Calculated properties

DFT-PBEsol predicts that Ir2Si (space group P-62m) has a volume of 13.8 Å³ per atom.
DFT-HSE06 predicts that ZrSnO$_{4}$ (space group #65) has a volume of 12.4 Å³ per atom.
DFT-HSE06 gives lithium gallium telluride (LiGaTe$_{2}$) (space group #166) a volume of 24.5 Å³ per atom.
OFR2 gives BaPbO3 (space group R3m) a volume of 15.8 Å³ per atom. Measurements on BaPbO3 (C2/m) find a volume of 15.47 Å³/atom (diffraction).
DFT-PBEsol gives NbPd$_{4}$ (space group #87) ((001)-plane biaxial strain: -1.5%) a volume of 14.8 Å³ per atom.
r2SCAN+D3(BJ) gives Zr2HfN3 (space group Immm) a volume of 11.8 Å³ per atom.
PBEsol+D3(BJ) gives AlSiP (space group #156) ((0001)-plane biaxial strain: -4.5%) a volume of 18.7 Å³ per atom.
r2SCAN+SOC gives AgAu$_{3}$Br$_{3}$I (space group #8) a volume of 33.2 Å³ per atom.
SevenNet-0 (machine-learned potential) gives cubic Laves phase NbCo$_{2}$ (+1% strain applied along the [111] axis) a volume of 12.9 Å³ per atom. As measured, unstrained NbCo2 (Fd-3m) has a volume of 12.95 Å³/atom (diffraction).
DFT-r2SCAN gives strontium pyrotantalate (Sr$_{2}$Ta$_{2}$O$_{7}$) (space group #63) (pressurized to 5 GPa) a volume of 13.5 Å³ per atom. In experiments on Sr2Ta2O7 (Cmc21) at ambient pressure, the volume is 13.84 Å³/atom (diffraction).
vdW-DF2 predicts that MoN$_{2}$F$_{4}$ (space group #2) has a volume of 16.6 Å³ per atom.
DFT (LDA) predicts that HgZnTe$_{2}$ (space group #122) has a volume of 30.1 Å³ per atom.
r2SCAN+D4 gives BaSrZnTeO$_{6}$ (space group #8) a volume of 13.0 Å³ per atom.
PET-OMAD-S (machine-learned potential) predicts that Ga$_{4}$AlSb$_{5}$ (space group #44) has a volume of 28.6 Å³ per atom.
r2SCAN+rVV10 predicts that Cd$_{2}$Zn$_{3}$O$_{5}$ (space group #8) has a volume of 13.2 Å³ per atom.
DFT-HSE06 gives Ag$_{3}$TlBi$_{2}$O$_{6}$ (space group #12) a volume of 17.7 Å³ per atom.